Computed values

[DFT (r2SCAN)] Rb3RhO4 (space group I4/mmm): volume = 19.6 Å³ per atom
[DFT (PBEsol)] indium trifluoride (space group R3̄c, No. 167): mean electron mass = 0.49 electron masses
[PET-MAD-S 1.6+D3(BJ) (machine-learned potential)] BaCu2O2 (space group I41/amd): volume = 16.2 Å³ per atom [measured: volume = 16.48 Å³/atom (diffraction)]
[hybrid DFT (HSE06)] lead cadmium tin selenide Pb₂CdSnSe₄ (space group R3̄m, No. 166): energy of formation = -0.55 eV per atom
[DFT (r2SCAN)] Hg₂Mg₅Se₃Te₄ (space group R3m, No. 160): volume = 31.0 Å³ per atom
[vdW-DF-C09] tetragonal barium metatitanate (space group P4mm, No. 99), -1.2% [110] uniaxial strain: volume = 12.7 Å³ per atom [measured: unstrained BaTiO3 (P4mm): volume = 12.86 Å³/atom (diffraction)]
[PBEsol+DMFT] WFe2Ni (space group P4/mmm), +0.8% biaxial strain in the (001) plane: largest lasting moment of a d shell in the paramagnet = 0.496 μB, largest instantaneous moment of a d shell = 1.825 μB, mass enhancement of the quasiparticles = 1.659
[vdW-DF2] RuAl2 (space group Fddd): energy of formation = -0.71 eV per atom
[r2SCAN+D4] AgH₂OCl (space group Pmma, No. 51), +2% (001) biaxial strain: onset of strong absorption (10 per μm) = 4.376 eV, reflectance at 589 nm = 9.344 %, refractive index at 589 nm = 1.881, extinction coefficient at 589 nm = 0.001, refractive index at 193 nm = 1.978, extinction coefficient at 193 nm = 0.565
[DFT (PBEsol)] MoRu5Si4 (space group P4/mmm): bulk modulus = 284 GPa
[vdW-DF2] Ti-Ir compound Ti₂Ir (space group I4/mcm, No. 140) (remark: doubtful: it includes the strain energy of another functional's geometry): energy of formation = -0.56 eV per atom
[HSE06+D3(BJ)] SnCd₂GeS₆ (space group R3, No. 146): calculated band gap = 1.24 eV
[DFT (r2SCAN)] PdTe2 (space group P-3m1), +1.5% biaxial strain in the (10-10) plane: volume = 25.6 Å³ per atom [measured: unstrained PdTe2 (P-3m1): volume = 23.90 Å³/atom (113 K, diffraction)]
[OFR2] cobalt nickel arsenide CoNiAs (space group P4/nmm, No. 129): energy of formation = -0.23 eV per atom
[DFT (r2SCAN)] Pt-Hg-In compound Pt₃HgIn₂ (space group P4/mmm, No. 123), +3% (001) biaxial strain (remark: doubtful): energy relative to the unstrained cell = 2.307 meV/atom
[PET-OMat-S (machine-learned potential)] TaMo5W3 (space group Imm2): energy of formation = -0.06 eV per atom
[hybrid DFT (HSE06)] ordered YTe₀.₅S₀.₅ (space group R3m, No. 160): energy of formation = -1.92 eV per atom
[optPBE-vdW] CoAu3In3Sn (space group Pmm2), spins alternating (010) planes (remark: doubtful: it includes the strain energy of another functional's geometry): energy relative to the ferromagnetic start = -2.72 meV per Co atom
[DFT (PBEsol)] Nb-Cu compound Nb₃Cu (space group Pm3̄n, No. 223), at the lattice parameters of Nb₃Au: bulk modulus = 138 GPa
[hybrid DFT (HSE06)] La-Au-Zn compound LaAu₂Zn₂ (space group I4/mmm, No. 139): lowest optical phonon at the zone centre (negative if imaginary) = 55.37 cm⁻¹
[DFT (r2SCAN)] FeLaCN (space group P4/nmm, No. 129): volume = 12.2 Å³ per atom
[DFT (PBEsol)] strontium scandium tantalum oxide Sr₂ScTaO₆ (space group P4/mmm, No. 123): bulk modulus = 166 GPa
[M06-SX] C₆H₅NO₂ (space group P1̄, No. 2), under 2 GPa: calculated band gap = 4.65 eV
[DFT (r2SCAN)] CuPdCo2O4 (space group P2/m): calculated band gap = 0.00 eV
[DFT (r2SCAN)] Cr-Mn compound Cr₂Mn (space group C2/m, No. 12), +3% biaxial strain in (010), no Poisson relaxation: calculated band gap = 0.00 eV
[MS2] Cs3AlF6 (space group Fm-3m) (remark: doubtful: it includes the strain energy of another functional's geometry): energy of formation = -3.17 eV per atom
[DFT (PBEsol)] strontium copper ruthenium oxide Sr₃CuRuO₆ (space group C2/c, No. 15): volume = 13.5 Å³ per atom
[AM05] HgCu₂GeS₃Se (space group Cm, No. 8): energy of formation = -0.26 eV per atom
[r2SCAN+rVV10] In4Al3P6Sb (space group R3m): calculated band gap = 0.86 eV
[PET-OMat-S (machine-learned potential)] calcium cobalt nitride Ca₂Co₂N₃ (space group C2/m, No. 12): volume = 12.7 Å³ per atom
[DFT (PBEsol)] sodium bismuth disulfide (space group R3m, No. 160): density = 5.136 g/cm³, mean distance to the nearest neighbour = 2.841 Å, lattice constant a = 3.976 Å, lattice constant c = 20.98 Å, mean distance from the Na site to its 6 nearest neighbours = 2.956 Å
[hybrid DFT (HSE06)] vanadium molybdenum manganese silicide VMo₂Mn₆Si₃ (space group C2/m, No. 12): volume = 11.4 Å³ per atom